Simulation summary

Q: What does hybrid DFT (HSE06) give for thallium hexafluorophosphate (R3̄m, rhombohedral) (+1.6% (0001) biaxial strain, out-of-plane dimension fixed)?
A: The theoretical direct band gap is 7.470 eV.

Q: What does hybrid DFT (HSE06) give for NaYLuF7 (Amm2)?
A: The theoretical direct band gap is 8.114 eV.

Task: estimate the HISS+SOC result for Li₂MgSnTe₄ (I4̄, tetragonal).
Answer: theoretical direct band gap 2.290 eV and hole effective mass m_h* harmonically averaged over directions 0.404 m0

Q: What does DD-r2SCANH give for CdPb₃S₂Se₂ (R3m, rhombohedral)?
A: The theoretical direct band gap is 1.118 eV.

Task: estimate the HSE06+D3(BJ) result for gallium(II) sulfide (C2/m, monoclinic).
Answer: theoretical direct band gap 2.679 eV
Experiment gives GaS (P63/mmc) a smallest direct gap of 3.05 eV.

Task: estimate the HSE06+D3 result for AuPS₂ (Cm, monoclinic) (+2.4% uniaxial strain parallel to [001]).
Answer: theoretical direct band gap 1.224 eV, E_strained − E_unstrained 2.026 meV per atom and tension-positive uniaxial stress 1.284 GPa

Q: What does HSE06+D3 give for CaCl₂N₂ (C2/m, monoclinic) ((001) in-plane biaxial strain of +1.6%)?
A: The theoretical direct band gap is 7.255 eV, the E_strained − E_unstrained is 1.125 meV per atom and the average of the two in-plane principal stresses (tension taken as positive) is 0.558 GPa.

Q: What does GW (G0W0 from HSE06) give for HfPtS₆Zr (Cm, monoclinic) (in the HfZrPtSe₆ lattice)?
A: The theoretical direct band gap is 2.496 eV.

Q: What does rVV10 give for KSrSb (P4/nmm) (on the lattice of KCaSb)?
A: The theoretical direct band gap is 1.304 eV.

Task: estimate the AM05 result for Hf3TiRh4Bi4 (P-43m).
Answer: theoretical direct band gap 0.645 eV

Q: What does evGW0@r2SCAN give for Al₂Se₄Te (I4/m, tetragonal)?
A: The theoretical direct band gap is 3.100 eV.

Task: estimate the hybrid DFT (HSE06) result for BaIrO₆Rh (P312, trigonal) (remark: doubtful).
Answer: theoretical direct band gap 0.716 eV

Task: estimate the DSH result for rocksalt barium oxide (+2.4% [001] uniaxial strain, lateral dimensions fixed).
Answer: theoretical direct band gap 4.639 eV
As measured, unstrained BaO (NaCl type, Fm-3m) has a smallest direct gap of 3.98 eV (single crystal, 2 K, direct gap at X point).

Task: estimate the evGW0@PBEsol result for Rb3SbTe3 (R3m).
Answer: theoretical direct band gap 2.214 eV

Q: What does DFT (r2SCAN) give for CaCd₂Cs₂Se₄ (C2/m, monoclinic) ((010) in-plane biaxial strain of -1%)?
A: The theoretical direct band gap is 2.016 eV.

Q: What does hybrid DFT (HSE06) give for Ca₃GeO₈Sr₃ (C2/m, monoclinic) (+3% (001) biaxial strain, out-of-plane dimension fixed)?
A: The theoretical direct band gap is 3.539 eV.